According to DFT (r2SCAN), Ba2CrAlO5 (barium chromium aluminum oxide) (#74) has a largest local spin magnetic moment μ_spin of 2.850 Bohr magnetons. At the DFT (r2SCAN) level, a 2D sheet of MnSb2F12 (uniaxial ΔL/L0 = +1.5% along the in-plane direction orthogonal to a shortest lattice vector) shows a largest local spin magnetic moment μ_spin of 4.261 Bohr magnetons, an E_strained − E_unstrained of 0.354 meV per atom and a uniaxial stress (tension positive) of 0.452 N/m. At the DFT-PBE level, Na2InCrO4 (sodium indium chromium oxide) (#12) (-0.75% biaxial strain parallel to (001)) shows a largest local spin magnetic moment μ_spin of 2.840 Bohr magnetons, an E_strained − E_unstrained of 1.068 meV per atom and a direction-averaged in-plane stress σip (positive for tension) of -1.701 GPa. At the optB86b-vdW level, calcite-type VBO3 (ferromagnetic (0001) planes stacked antiferromagnetically) shows a largest local spin magnetic moment μ_spin of 1.775 Bohr magnetons. At the DFT (r2SCAN) level, Sr2HfFeO6 (strontium hafnium iron oxide) (#225) (-0.8% biaxial strain parallel to (001)) shows a largest local spin magnetic moment μ_spin of 1.731 Bohr magnetons and a direction-averaged in-plane stress σip (positive for tension) of -3.792 GPa. Experimentally, FePd (CuAuI type, P4/mmm) has an ordered moment of 2.85 μB (for Fe). At the DFT-PBE level, intermetallic FePd (#221) (remark: not the ground state) shows a largest local spin magnetic moment μ_spin of 3.093 Bohr magnetons. In the lab, Nd2O3 (P-3m1) shows an ordered moment of 1.87 μB (trigonal A-type, ceramic, for Nd, 0.28 K, neutron powder diffraction). According to hybrid DFT (HSE06), A-type Nd2O3 has a largest local spin magnetic moment μ_spin of 2.827 Bohr magnetons. At the DFT (r2SCAN) level, CsBe3FeF9 (cesium beryllium iron fluoride) (#1) shows a largest local spin magnetic moment μ_spin of 3.730 Bohr magnetons. According to HSEsol, Hf3Ti2CrN6 (hafnium titanium chromium nitride) (#6) has a largest local spin magnetic moment μ_spin of 2.504 Bohr magnetons. According to HSEsol, CrGaS2I2 (Pmm2) has a largest local spin magnetic moment μ_spin of 3.116 Bohr magnetons. According to DFT (r2SCAN), Ti2NbVO8 (Cm) has a largest local spin magnetic moment μ_spin of 1.508 Bohr magnetons. According to PBE+U, EuZnBr4 (europium zinc bromide) (#88) has a largest local spin magnetic moment μ_spin of 6.740 Bohr magnetons.